First-principles data

crystal  space group  system  functional  remark  result  expt.
BaNi₂Al₉  P6/mmm, no. 191  zinc dopant on a nickel site, 1 in 4  LAK  doubtful: it includes the strain energy of another functional's geometry  energy of substitution 2.93 eV  -
In5Sn2Bi4  P2/m  -  HISS  -  near-Fermi-level density of states (DOS, window half-width ≈ 0.4 eV) 0.420 states/eV per atom  -
CdI2  -  Te substituting for I in a sheet, 1 in 24  GGA-PBEsol  -  WF 5.96 eV  -
K₄Cu₂SbBi  Amm2, no. 38  mercury dopant on a copper site, 1 in 8  TASK  -  theoretical largest spacing between adjacent energy levels near the Fermi level 0.871 eV; theoretical energy separation between the highest filled and lowest empty states 0.000 eV  -
V₂MoSi  P4₂/mmc, no. 131  -  vdW-DF3-opt2  doubtful: it includes the strain energy of another functional's geometry  formation enthalpy -0.45 eV/atom  -
Ag3Zn3Al  P63/m  (0001) surface, 11.1 Å film  GGA-PBEsol  -  theoretical band gap 0.00 eV  -
RbLi₂F₃  I4/mmm, no. 139  -  HSE  -  average volume per atom 12.4 A^3/atom  -
Ti₂Au₂AlIn  Amm2, no. 38  -  GGA-PBEsol  -  Debye temperature from elastic constants 298.8 K  -
SrGd₂O₄  Fd3̄m, no. 227  -  PBEsol+SOC  doubtful  largest on-site spin moment 6.728 μ_B; highest atom-resolved orbital moment m_L in absolute value 0.017 μ_B  SrGd2O4 (Pnma): ordered moment = 6.8 μB (for Gd, 1.6 K, powder neutron diffraction)
BaCu₂Al (112̄0) surface  R3̄m, no. 166  12.8 Å film  r2SCAN+SOC  -  WF 2.93 eV  -
CdHg₂ZnTe₄  R3m, no. 160  neutral mercury antisite on the tellurium site (next to 3 Cd and 1 Hg), 32-atom cell  r²SCAN  -  mean outward relaxation of the nearest neighbours around the defect -0.035 Å; maximum host-atom displacement 1.851 Å  -
CaTaNO2  I4/mcm  (100) surface, 5.4 Å film  r2SCAN+D3(BJ)  -  electron affinity (EA) 2.46 eV  -
FrCdCl₃  Pm3̄m, no. 221  neutral cadmium self-interstitial, 40-atom cell  r²SCAN  -  maximum host-atom displacement 0.579 Å  -
LaGa₃ (001) surface  C2/m, no. 12  13.9 Å film  r2SCAN+SOC  -  near-Fermi-level density of states (DOS, window half-width ≈ 0.2 eV) 0.320 states/eV per atom  -
Pd₃Au₇  C2/m, no. 12  -  HSE  -  formation enthalpy -0.12 eV/atom  -
CoPd2  C2/m  (100) surface, 9.7 Å film  HISS  -  WF 4.48 eV  -
CdHgZn2Te4  Pmm2  -  MS0  -  theoretical largest spacing between adjacent energy levels near the Fermi level 0.586 eV; theoretical energy separation between the highest filled and lowest empty states 0.586 eV  -
alpha-MgCl₂  R3̄m, no. 166  isolated sheet, 2 layers  rev-vdW-DF2  -  VBM depth below vacuum 8.33 eV  -
Mo2SeTe3  P2/m  sheet, 4 layers  rVV10  -  electron affinity (EA) 4.32 eV  -
MgScPt₄Si₂  Amm2, no. 38  neutral platinum antisite on the silicon site (6-fold site), 24-atom cell, from the pure elements  mBEEF  doubtful: it includes the strain energy of another functional's geometry  formation enthalpy 1.85 eV  -
Ti2TaW2Mo4  C2/m  (100) surface, 12.7 Å film  EAM (force field)  -  specific surface energy 2.20 J/m²  -
TaO2  P21/c  (010) surface, 7.2 Å film  HSE  -  VBM depth below vacuum 4.70 eV  -
In₇P₃AsSb₃  Cm, no. 8  -  r2SCAN+SOC  -  theoretical energy separation between the highest filled and lowest empty states 0.082 eV  -
Li₂Sb  P6̄2c, no. 190  germanium dopant on an antimony site (11-fold site), 1 in 12  MACE-MPA-0 (machine-learned potential)  -  energy of substitution 0.96 eV  -